First-principles data

| Compound | Space group | Case | experimental value | Theory | Cell volume per atom [A^3/atom] |
|---|---|---|---|---|---|
| Y2Mo2O7 | Fd-3m | at 15 GPa | Y2Mo2O7 (Fd-3m) at ambient pressure: volume = 12.17 Å³/atom (diffraction) | PET-OMat-S (machine-learned potential) | 11.8 |
| α-Ga4GeO8 | C2/m | - | volume = 10.84 Å³/atom (diffraction) | GFN1-xTB (tight binding) | 11.5 |
| ZrW2AlC2 | P6_3/mmc | - | - | PET-OMat-S (machine-learned potential) | 13.2 |
| CoNi2Ag3Sn6 | Pm | - | - | DFT-r2SCAN | 19.5 |
| Ga4Al4Te3SeS4 | P3m1 | -3% uniaxial strain parallel to [11-20] | - | r2SCAN+D3(BJ) | 24.9 |
| PdAl2 | Fm-3m | external pressure of 4 GPa | - | MS-B86bl | 16.7 |
| Hf6Zn4InPb | I4/mmm | - | - | DFT-r2SCAN | 19.2 |
| LaPd3B | Pm-3m | - | volume = 15.13 Å³/atom (diffraction) | DFT-PBEsol | 16.4 |